- TiCo2Ni [P4/mmm]: r2SCAN (remark: doubtful; without LO-TO splitting) top zone-centre optical mode 303 cm-1
- 1T-HfS2 [P-3m1], P = 2 GPa: PET-OMAD-S+D3(BJ) (machine-learned potential) (remark: without LO-TO splitting) top zone-centre optical mode 346 cm-1; vs experiment: HfS2 (P-3m1) at ambient pressure: highest zone-centre phonon 338 cm⁻¹ (Raman at room temperature)
- SnSi3Ge6 [Cm], at 2 GPa: PET-OMat-S (machine-learned potential) (remark: without LO-TO splitting) top zone-centre optical mode 395 cm-1
- AgTlTe [Pnma]: r2SCAN (remark: without LO-TO splitting) top zone-centre optical mode 127 cm-1
- ordered In0.2Al0.8P [Imm2]: r2SCAN (remark: without LO-TO splitting) top zone-centre optical mode 451 cm-1
- Ga4NP2Sb [P3m1]: PET-OMat-S (machine-learned potential) (remark: without LO-TO splitting) top zone-centre optical mode 545 cm-1
- Na2Mg2Si2O7 [P-31m]: HSE06 (remark: without LO-TO splitting) top zone-centre optical mode 1110 cm-1
- TiPtAl [P63/mmc]: PET-MAD-S 1.6 (machine-learned potential) (remark: without LO-TO splitting) top zone-centre optical mode 335 cm-1
- AgGeSb [P213]: PBEsol (remark: without LO-TO splitting) top zone-centre optical mode 181 cm-1
- Sn2Ge2Se3Te [Pm], +4.5% uniaxial strain along [010]: r2SCAN+rVV10 (remark: without LO-TO splitting) top zone-centre optical mode 210 cm-1
- CsCl-type RhAl: CHGNet 0.3.0 (machine-learned potential) (remark: without LO-TO splitting) top zone-centre optical mode 149 cm-1
- NaYRuH6 [F-43m]: HSE06 (remark: without LO-TO splitting) top zone-centre optical mode 1892 cm-1
- Cd3ZnTe3S [Pmm2], +1% uniaxial strain along [001]: HSE06 (remark: without LO-TO splitting) top zone-centre optical mode 253 cm-1
- NiCuAg3 [Cm], at 16 GPa: PBEsol (remark: without LO-TO splitting) top zone-centre optical mode 248 cm-1
- Zr2CuAs4 [P-4m2], -1.5% (001) biaxial strain: MACE-MPA-0 (machine-learned potential) (remark: without LO-TO splitting) top zone-centre optical mode 222 cm-1
- TaRu2In [Fm-3m]: r2SCAN (remark: without LO-TO splitting) top zone-centre optical mode 231 cm-1